Computed values

Ti12In5C8 (P-6m2, #187)
functional: DFT-r2SCAN
cell volume per atom: 13.8 Å3/atom

ZrSb2 (Pnma, #62)
functional: DFT-r2SCAN
cell volume per atom: 24.3 Å3/atom
observed: ZrSb2 (Pnnm): volume = 24.13 Å³/atom (diffraction)

Ti5WAlSnO (Pmn21)
functional: DFT-PBEsol
ρ: 7.16 g/cc
energy above the lowest-energy combination of other phases: 111 meV atom⁻¹
density of states at the Fermi level: 0.94 per eV per atom

Sc8Hf6N9 (R-3m, #166)
functional: DFT-r2SCAN
ρ: 8.15 g/cc
energy above the lowest-energy combination of other phases: 25 meV atom⁻¹
cohesive energy (E_coh): 6.63 eV/atom
density of states at the Fermi level: 0.17 per eV per atom